Calculated properties

GGA-PBE gives Janus PtSSe ((0001)-plane biaxial strain: +2.4%, cell clamped out of plane) (remark: doubtful) a mean density of states in a window of roughly ±0.2 eV centred on EF of 0.157 states/eV per atom. r²SCAN gives In3GaSe4 in I-42m (+1.5% uniaxial strain along [001]) an average transverse strain of -0.412 %. As measured, SnO2 (phase not stated) has a band gap of 3.6 eV (bulk, approximate). WC predicts that fluorite-type SnO2 in Fm-3m (remark: doubtful: the gap is so narrow that the bands may be crossed or inverted) has a theoretical band gap of 0.05 eV. PBEsol+U predicts that NaMnO₂ (sodium manganese dioxide) in P1̄, No. 2 (remark: doubtful) has a directionally averaged hole effective mass (harmonic mean) of 2.169 m_e. RPBE predicts that Pt6PbSb in P4/mmm (-0.75% uniaxial strain along [110]) has an atomic volume of 17.7 Å³/atom. Experimentally, WS2 (P63/mmc) has a smallest direct gap of 1.97 eV (roughly, as the A exciton's energy, at an unstated temperature, by spectroscopic ellipsometry, on exfoliated multilayer flakes). RPBE gives WS2 in P63/mmc a theoretical direct band gap of 1.832 eV. GGA-PBEsol gives Al₅As₇Ga₂ in C2, No. 5 (under biaxial strain of -1.5% in the (100) plane) a directionally averaged hole effective mass (harmonic mean) of 0.196 m_e, a strain energy of 4.144 meV/atom and a ⟨σ∥⟩ (tension positive) of -1.903 GPa. r²SCAN predicts that MgSTe₅Zn₅ in P3m1, No. 156 (at the lattice parameters of CdZn₅STe₅) has a theoretical direct band gap of 1.069 eV.